First-principles data

Formula, Symmetry, System, Theory, Remark, Atomic volume [Å3/atom], measured
orthorhombic Hf6Co4Cu5Au, "Amm2, No. 38", pressure: 12 GPa, r2SCAN, -, 14.5, -
monoclinic germanium tetrabromide, "C2/c, No. 15", pressure: 8 GPa, HSE06+D3, -, 24.7, "GeBr4 (P21/c) at ambient pressure: volume = 34.68 Å³/atom (93 K, diffraction)"
SrLa2HfO6, R-3, -, MACE-MPA-0+D3(BJ) (machine-learned potential), -, 15.9, -
trigonal tin carbide, "P3m1, No. 156", -, r2SCAN, -, 16.8, -
trigonal Cd4HgZnTe6, "P3m1, No. 156", uniaxial [0001] strain of +1%, Stillinger-Weber (force field), -, 33.0, -
orthorhombic sulfur, "Cmme, No. 67", -, rVV10, doubtful: it relaxed to a cell whose proportions differ from the given one's by over 8%, 24.5, S (Fddd): volume = 25.32 Å³/atom (diffraction)
orthorhombic In2BNAs2, "Imm2, No. 44", -, SevenNet-l3i5 (machine-learned potential), -, 19.0, -
triclinic CuZn2P2O8, "P-1, No. 2", -, PBEsol, -, 11.1, -
NaSr2Ca2B3N6, Fmmm, -, PBEsol, -, 14.0, -
orthorhombic BaZnHgGa2, "Imm2, No. 44", -, PET-OMAD-S (machine-learned potential), -, 22.8, -
triclinic C6H6N2O2Te, "P-1, No. 2", -, r2SCAN+D4+SOC, -, 11.5, -
cubic barium iron tantalate, "Fm-3m, No. 225", "P4/mmm ordered phase, 100% dissimilar pairs", r2SCAN, not the ground state, 13.4, -
rhombohedral InSb3Al4N8, "R3m, No. 160", -, PET-OMat-S (machine-learned potential), -, 14.7, -
trigonal Mn6CN2, "P-31m, No. 162", pressure: 10 GPa, MACE-MPA-0 (machine-learned potential), -, 8.7, -
Sr4MgZnSb4, Cm, +1.5% biaxial strain in the (001) plane, PET-OMAD-S (machine-learned potential), -, 32.4, -
rhombohedral gallium phosphide, "R-3m, No. 166", -, SevenNet-l3i5 (machine-learned potential), -, 21.0, GaP (F-43m): volume = 20.24 Å³/atom (diffraction)
tetragonal CdMgSTe, "I-4m2, No. 119", -, PBEsol, -, 22.6, -
tetragonal IrTi4Al5, "P4/mmm, No. 123", -, HSEsol, -, 15.3, -
orthorhombic Zr2Br5Cl, "Amm2, No. 38", -, HSE06+D3(BJ), -, 28.9, -
γ′-Pt3Al, -, (111) in-plane biaxial strain of -1%, r2SCAN, -, 14.6, -
Cu4S3Se, P-4m2, -, MACE-MPA-0 (machine-learned potential), -, 18.7, -
InAl3S4, P63mc, -, r2SCAN+D3(BJ), -, 22.7, -
orthorhombic Pb2CSn, "Ama2, No. 40", (001) in-plane biaxial strain of +1.5%, r2SCAN, -, 26.9, -
trigonal InGaP2, "P3m1, No. 156", -, PBEsol, -, 22.7, -
cubic Cs2MnFeC6N6, "Fm-3m, No. 225", -, r2SCAN, -, 18.0, -
tetragonal BaPt2As, "I-42d, No. 122", -, PBEsol, -, 27.0, -
Sr2CaPBi, P4/mmm, -, r2SCAN+rVV10, -, 35.7, -
tetragonal Pd2Co3Pt2Ni, "I-4m2, No. 119", -, PET-OMat-S (machine-learned potential), -, 13.3, -
Mg5RhZn, P4/mmm, -, TM, -, 19.2, -
orthorhombic Cr6FeCoB4, "Amm2, No. 38", (001) in-plane biaxial strain of -1.6%, PET-OMat-S (machine-learned potential), -, 9.0, -
Ca3Ag4In2, C2/m, -2.4% uniaxial strain along [100], r2SCAN, -, 24.4, -
monoclinic Ti4SnS10, "C2/m, No. 12", (001) in-plane biaxial strain of +2.4%, PET-MAD-S 1.6+D3(BJ) (machine-learned potential), -, 20.6, -